Simulation summary

When CoPd2NiGe8 (space group C2) is calculated with DFT (r2SCAN), the density of electronic states g(E) within roughly 0.4 eV on either side of the Fermi level is 0.344 states/eV per atom.

When HfZrTaS6 (space group Cm) is calculated with HSE06+D3(BJ), the volume per atom is 20.0 Å³/atom.

When AgGaS2 (space group P3m1) (uniaxial strain ∥ [11-20]: -1.5%) is calculated with DFT (PBEsol), the energy difference ΔE with respect to the unstrained lattice is 1.062 meV per atom and the stress along the uniaxial loading direction (positive for tension) is -1.224 GPa.

We ran PBEsol+SOC on KRhF6 (space group R-3) and found that its density of electronic states g(E) within roughly 0.2 eV on either side of the Fermi level is 0.752 states/eV per atom, its maximum site-projected spin moment is 1.135 μB and its largest absolute orbital contribution to an atom's magnetic moment is 0.205 μB.

When La3ZrIr2Rh2 (space group P4mm) is calculated with PET-OMAD-S (machine-learned potential), the volume per atom is 20.8 Å³/atom.

When VReSe2Te2 (space group P-6m2) is calculated with rev-vdW-DF2, the a is 3.480 Å, the c-axis length is 13.06 Å, the density is 7.878 g/cm^3 and the average nearest-neighbor distance is 2.609 Å.

When TaMoN (space group P4/nmm) (at a pressure of 6 GPa) is calculated with DFT (PBEsol), the volume per atom is 11.9 Å³/atom. Experiment gives TaMoN (P4/nmm) at ambient pressure a volume of 12.34 Å³/atom (diffraction).

We ran HISS on AgCo7 (space group P-6m2) and found that its computed bandgap energy is 0.00 eV.

When rock-salt InTe (uniaxial strain ∥ [110]: -1%) is calculated with r2SCAN+D3(BJ), the density of electronic states g(E) within roughly 0.2 eV on either side of the Fermi level is 0.456 states/eV per atom, the mean magnitude of the group velocity on the Fermi surface is 9.925 10⁵ m/s, the energy difference ΔE with respect to the unstrained lattice is 0.585 meV per atom and the stress along the uniaxial loading direction (positive for tension) is -0.512 GPa.

We ran hybrid DFT (HSE06) on WCr3P6Sb2 (space group Cm) (remark: doubtful: it includes the strain energy of another functional's geometry) and found that its formation enthalpy is 0.01 eV per atom.

When 1T-HfSe2 (space group P-3m1) is calculated with rev-vdW-DF2, the average electron effective mass is 0.42 m₀.

When TaRh5 (space group Cmmm) (+0.5% biaxial strain in the (010) plane) is calculated with DFT (PBEsol), the computed bandgap energy is 0.00 eV.

When LaCrO3 (space group Pnma) is calculated with LAK (remark: not the ground state), the maximum site-projected spin moment is 2.800 μB. Experiment gives it an ordered moment of 2.8 μB (perovskite, for Cr).

We ran MN15 on MgGeTeO6 (space group P312) (on the lattice of CdGeTeO6) and found that its computed direct band gap is 6.557 eV.

We ran DFT (r2SCAN) on La2Ni2O7 (space group Fd-3m) and found that its volume per atom is 12.1 Å³/atom.

We ran hybrid DFT (HSE06) on Ca5Bi2O2 (space group P4/mmm) (+3.6% (001) biaxial strain, out-of-plane dimension fixed) and found that its computed bandgap energy is 1.61 eV.

When Ta2Co9Ni (space group P4/mmm) is calculated with DFT (r2SCAN), the transverse elastic wave velocity in the polycrystal is 3.038 km/s and the θ_D from elastic constants is 446.6 K.

We ran hybrid DFT (HSE06) on Cd2TeSO8 (space group P-4m2) and found that its density is 2.612 g/cm^3, its average nearest-neighbor distance is 1.707 Å, its a is 6.132 Å, its c-axis length is 8.665 Å and its mean distance d_avg of the 4 nearest atoms from the Cd site is 2.142 Å.

When MgZn4Se2Te3 (space group R3m) (uniaxial strain ∥ [11-20]: -2%) is calculated with DFT (PBEsol), the volume per atom is 26.4 Å³/atom.

When Sc2O2Se (space group Immm) is calculated with MS-PBEl, the computed direct band gap is 3.045 eV.

We ran DFT (r2SCAN) on MgAuF5 (space group P-1) (remark: doubtful) and found that its reciprocal of the direction-averaged inverse hole effective mass is 3.129 m₀.

We ran DFT (r2SCAN) on YNiSi (space group I41md) and found that its density of electronic states g(E) within roughly 0.2 eV on either side of the Fermi level is 0.650 states/eV per atom.

We ran PET-MAD-S 1.6 (machine-learned potential) on Li2HgSnS2Te2 (space group C2) and found that its formation enthalpy is -0.73 eV per atom.

We ran DFT (r2SCAN) on Li3PSe4 (space group Pmn21) (biaxial ε_∥ = -1.6%, (010) plane) (remark: doubtful) and found that its average electron effective mass is 0.68 m₀.

We ran MVS on MnPb4 (space group Fmmm) (remark: not the ground state) and found that its density of electronic states g(E) within roughly 0.4 eV on either side of the Fermi level is 0.531 states/eV per atom and its maximum site-projected spin moment is 3.876 μB.

When VH4 (space group C2/c) (on the lattice of SnH4) is calculated with rev-vdW-DF2, the average nearest-neighbor distance is 1.661 Å and the mean distance d_avg of the 4 nearest atoms from the V site is 1.661 Å.

We ran PBE0 on GeI3 (space group R-3) (at 4 GPa) and found that its computed bandgap energy is 3.01 eV.

We ran PET-OMAD-S (machine-learned potential) on YAu3As2 (space group C2/m) and found that its min. optical phonon freq. at Γ (imag. as negative) is 19.24 cm-1.

When La2FeIr4Si3 (space group P-4m2) is calculated with DFT (PBEsol) (remark: not the ground state), the min. optical phonon freq. at Γ (imag. as negative) is 72.17 cm-1.

We ran PBEsol+U on CaNiBr6 (space group R-3) and found that its Hill shear modulus is 11.28 GPa, its Young's modulus (Voigt–Reuss–Hill average) is 30.97 GPa, its C11 is 56.17 GPa, its C12 is 30.27 GPa and its C13 is 32.36 GPa.

We ran rev-vdW-DF2 on SnPSe (space group Pnna) and found that its average electron effective mass is 0.45 m₀.

We ran DFT (PBEsol) on wolframite NiWO4 (uniaxial strain ∥ [010]: +1.5%) and found that its volume per atom is 10.5 Å³/atom. When unstrained NiWO4 (P2/c) is measured, the volume is 10.65 Å³/atom (diffraction).